DFT results

Formula & Space group & expt. & Functional & Enthalpy of formation [eV per atom] \\
\hline
Ba$_2$Ir & P4$_2$/mnm & - & PBE & -0.09 \\
Sc$_2$Ni$_2$Cl & R$\bar{3}$m & - & r2SCAN & -0.81 \\
ZrVGe & I4/mmm & - & r2SCAN+rVV10 & -0.77 \\
chalcopyrite ZnSiAs$_2$ & - & formation enthalpy -92.9 kJ/mol & HSE06 & -0.27 \\
PtPb & P6/mmm & PtPb (P63/mmc): formation enthalpy -69.39 kJ/mol (high-temperature direct synthesis calorimetry) & PBE & -0.05 \\
Ti2IrCuSn2 & I-42d & - & r2SCAN & -0.54 \\
TiS$_2$ & P$\bar{3}$m1 & formation enthalpy -407.1 kJ/mol, or -1.406 eV/atom (hexagonal, 298 K) & PBE & -1.30 \\
Rb$_2$LiVO$_4$ & Cmc2$_1$ & - & r2SCAN & -2.44 \\
AlTaO$_4$ & I4$_1$md & - & r2SCAN+rVV10 & -3.22 \\
LaAgC & C2/m & - & r2SCAN+rVV10 & -0.17 \\
RbCaF$_3$ & Pm$\bar{3}$m & - & r2SCAN & -3.72 \\
Sr2Rh5B4 & Fmmm & - & r2SCAN & -0.64 \\
CaAl$_2$Si$_2$ & P$\bar{3}$m1 & - & r2SCAN+rVV10 & -0.36 \\
Y2CAt2 & R-3m & - & r2SCAN+rVV10 & -1.01 \\
ZnBe2N2 & P-3m1 & - & HSE06 & -0.67 \\
CsLa$_2$H$_2$S$_2$ & P$\bar{3}$m1 & - & r2SCAN & -1.53 \\
RhPtGa$_2$ & Fm$\bar{3}$m & - & r2SCAN & -0.58 \\
Pt$_2$In$_2$Sn & P6$_3$/mmc & - & r2SCAN & -0.56 \\
YIr2Si2 & P4/nmm & - & r2SCAN & -1.15 \\
YNiCu & Imm2 & - & r2SCAN & -0.28 \\
tetragonal Ce1 Ge2 Mn2 & I4/mmm & - & r2SCAN & -0.60 \\
ordered Hf$_{0.5}$Ti$_{0.5}$O$_2$ & Cmm2 & HfTiO4 (orthorhombic alpha-PbO2 type, disordered, Pbcn): formation enthalpy -2034 kJ/mol (powder, 298 K, oxide-melt solution calorimetry with tabulated oxide enthalpies) & r2SCAN & -3.54 \\
LaPd$_2$Si$_2$ & I4/mmm & - & r2SCAN & -0.96 \\
LiMgCl$_3$ & P3m1 & - & r2SCAN+rVV10 & -2.12 \\
Th$_2$Ni$_2$B$_3$C$_2$ & Cmcm & - & r2SCAN & -0.53 \\
YLF (LiYF$_4$) & - & - & r2SCAN+rVV10 & -4.09 \\
α-PtO$_2$ & P$\bar{3}$m1 & PtO2 (phase not stated): formation enthalpy -133.98 kJ/mol, or -0.46287 eV/atom (298 K) & rev-vdW-DF2 & -0.56 \\
LaMgNi & P$\bar{6}$2m & - & r2SCAN & -0.22 \\
PbAsO$_3$Br & R$\bar{3}$ & - & HSE06+D3 & -1.24 \\
KPtGe$_2$As & I4mm & - & r2SCAN+rVV10 & -0.38 \\
CeBi2O4S & P4/mmm & - & r2SCAN+U & -2.08 \\
Tl$_2$PdCl$_3$F & Amm2 & - & r2SCAN+rVV10 & -1.20 \\